SnZnCu2Se2S2 (Fmm2); HSE06; mean atomic volume: 21.8 Å^3/atom
Ta2Te3 (C2/m); rev-vdW-DF2; mean atomic volume: 26.2 Å^3/atom; vs observed: volume 25.83 Å³/atom (diffraction)
Sc2BeB3 (P6/mmm); r²SCAN; mean atomic volume: 10.9 Å^3/atom
BaSn2Sb2 (R-3m); r²SCAN; mean atomic volume: 34.9 Å^3/atom
AlSbO4 (P-421m); r²SCAN; mean atomic volume: 10.2 Å^3/atom
ZnTe (F-43m); r2SCAN+rVV10; mean atomic volume: 28.1 Å^3/atom; vs observed: volume 28.22 Å³/atom (diffraction)
CaAlTiN3 (Cmcm); HSE06; mean atomic volume: 12.3 Å^3/atom
Ti2NiO5 (C2/c); r2SCAN+U; mean atomic volume: 10.5 Å^3/atom
Y5Ni4AuSnSb4 (I-4); r²SCAN; mean atomic volume: 22.0 Å^3/atom
Ta2ZnBa3O9 (P-3m1); r²SCAN; mean atomic volume: 13.7 Å^3/atom
filled skutterudite Fe4BaP12; r²SCAN; mean atomic volume: 14.4 Å^3/atom
cubic Ag3PO4; r²SCAN; mean atomic volume: 13.6 Å^3/atom; vs observed: volume 13.68 Å³/atom (diffraction)
La3Ni2B2N3 (I4/mmm); r²SCAN; mean atomic volume: 14.1 Å^3/atom; vs observed: volume 14.30 Å³/atom (diffraction)
Mn4ZnN5 (I4/m); r²SCAN; mean atomic volume: 9.2 Å^3/atom
3R-CoAgO2; r2SCAN+U; mean atomic volume: 10.9 Å^3/atom
RuSb2O6 (P42/mnm); r²SCAN; mean atomic volume: 11.7 Å^3/atom
Hf2Th2P2O5 (I4/mmm); r²SCAN; mean atomic volume: 17.6 Å^3/atom
Au4HfLu (P4/mmm); r²SCAN; mean atomic volume: 19.0 Å^3/atom
In2CaSe4 (Cccm); r2SCAN+rVV10; mean atomic volume: 27.3 Å^3/atom
Ni2ThSi2 (P4/nmm); r²SCAN; mean atomic volume: 15.6 Å^3/atom; vs observed: Ni2ThSi2 (I4/mmm): volume 15.87 Å³/atom (diffraction)
Be2Pd (P-62m); r²SCAN; mean atomic volume: 10.8 Å^3/atom
Ti7LaO12 (P1); r2SCAN+U; mean atomic volume: 11.0 Å^3/atom
Al6Be6C3Se5S4 (P-4m2); r²SCAN; mean atomic volume: 15.9 Å^3/atom
YSn2 (Cmcm); vdW-DF-cx; mean atomic volume: 25.4 Å^3/atom
AlGaTeSe (P63mc); r2SCAN+D4; mean atomic volume: 27.8 Å^3/atom
PbSr2 (Pnma); r²SCAN; mean atomic volume: 39.6 Å^3/atom
InRe3Y2 (P63/mmc); r²SCAN; mean atomic volume: 19.6 Å^3/atom
TaHgO3 (I4122); r²SCAN; mean atomic volume: 15.2 Å^3/atom
NbSc5N6 (C2/m); r²SCAN; mean atomic volume: 11.1 Å^3/atom
Ge11S14 (Amm2); r2SCAN+D4; mean atomic volume: 24.9 Å^3/atom
Ca3ZnAl6O13 (R3m); r²SCAN; mean atomic volume: 14.1 Å^3/atom
Ga2MgAs2Se4 (R-3m); r2SCAN+rVV10; mean atomic volume: 23.9 Å^3/atom